First-principles data

Within PET-OMat-S (machine-learned potential), CuAu-ordered Ga2SbAs (biaxial ε∥ = +0.8%, (100) plane) (remark: without LO-TO splitting) is found to have an ω_max(Γ) of 228 1/cm.
SrSi2 in P4132 (+0.75% biaxial strain in the (001) plane) was studied in SevenNet-0 (machine-learned potential) (remark: without LO-TO splitting), where its ω_max(Γ) equals 325 1/cm.
Within r²SCAN, a nanosheet of SnS2 (remark: without LO-TO splitting) is found to have an ω_max(Γ) of 360 1/cm.
As measured, CsGeCl3 (R3m) has a highest zone-centre phonon of 237 cm⁻¹ (powder, unpolarised Raman). Within PBEsol, cubic CsGeCl3 in Pm-3m (remark: without LO-TO splitting) is found to have an ω_max(Γ) of 114 1/cm.
Pb2ZrTiO6 in Amm2 was studied in SevenNet-l3i5 (machine-learned potential) (remark: without LO-TO splitting), where its ω_max(Γ) equals 776 1/cm.
trigonal Cd2STe in P3m1 (ε_biax = +1.5% in the (0001) plane, all other strains zero) was studied in PET-OMAD-S (machine-learned potential) (remark: without LO-TO splitting), where its ω_max(Γ) equals 246 1/cm.
In the lab, Cs2NaYCl6 (Fm-3m) shows a highest zone-centre phonon of 285 cm⁻¹ (Raman spectroscopy). Within PBE, Cs2NaYCl6 in Fm-3m (remark: without LO-TO splitting) is found to have an ω_max(Γ) of 271 1/cm.
osbornite (TiN) (sheared by +4.5% between the [001] and [110] axes) was studied in PET-MAD-S 1.6 (machine-learned potential) (remark: without LO-TO splitting), where its ω_max(Γ) equals 538 1/cm.
Within PET-OMat-S+D3(BJ) (machine-learned potential), orthorhombic W2MoSi6 in C222 (P = 2.5 GPa) (remark: without LO-TO splitting) is found to have an ω_max(Γ) of 445 1/cm.
CuHfF6 in P-1 was studied in PET-MAD-S 1.6 (machine-learned potential) (remark: doubtful; without LO-TO splitting), where its ω_max(Γ) equals 624 1/cm.
B2 PdCu was studied in PET-OMat-S (machine-learned potential) (remark: without LO-TO splitting), where its ω_max(Γ) equals 209 1/cm.
orthorhombic TaTiW2 in Pmmm was studied in PET-MAD-S 1.6 (machine-learned potential) (remark: without LO-TO splitting), where its ω_max(Γ) equals 259 1/cm.
trigonal B2NP in P3m1 ([1-100] axis strained uniaxially by +1%) was studied in GFN1-xTB (tight binding) (remark: without LO-TO splitting), where its ω_max(Γ) equals 933 1/cm.
Within SevenNet-l3i5 (machine-learned potential), Y2TiAlO6 in P4/mmm (remark: without LO-TO splitting) is found to have an ω_max(Γ) of 796 1/cm.
Within PBE+D3(BJ), rhombohedral LiInNCl in R3m (remark: without LO-TO splitting) is found to have an ω_max(Γ) of 470 1/cm.
In experiments on Si0.5Ge0.5 (diamond-type random alloy, Fd-3m), the highest zone-centre phonon is 490 cm⁻¹ (film, 300 K, Raman scattering). orthorhombic SiGe in Pmma was studied in Tersoff (force field) (remark: without LO-TO splitting), where its ω_max(Γ) equals 511 1/cm.
Within LDA, a nanosheet of Ga2S3 (remark: without LO-TO splitting) is found to have an ω_max(Γ) of 347 1/cm.
tetragonal Mn6ZnInC2 in P4/mmm was studied in MACE-MPA-0 (machine-learned potential) (remark: without LO-TO splitting), where its ω_max(Γ) equals 568 1/cm.
cubic AuCs in Pm-3m was studied in PET-MAD-S 1.6 (machine-learned potential) (remark: without LO-TO splitting), where its ω_max(Γ) equals 58 1/cm.
Within r²SCAN, cubic Y2CaSe4 in Fd-3m (remark: without LO-TO splitting) is found to have an ω_max(Γ) of 223 1/cm.
BeGeCTe in I212121 was studied in PET-MAD-S 1.6 (machine-learned potential) (remark: without LO-TO splitting), where its ω_max(Γ) equals 608 1/cm.
Within PBE, tetragonal GaPSe4 in I-4 (biaxial ε∥ = -2.4%, (001) plane) (remark: without LO-TO splitting) is found to have an ω_max(Γ) of 403 1/cm.
Within PET-OMat-S (machine-learned potential), hcp Li in P6_3/mmc (sheared by +5.4% between the [11-20] and [1-100] axes) (remark: without LO-TO splitting) is found to have an ω_max(Γ) of 320 1/cm.
Within MACE-MPA-0 (machine-learned potential), rhombohedral InSc2AlS6 in R3 (remark: without LO-TO splitting) is found to have an ω_max(Γ) of 323 1/cm.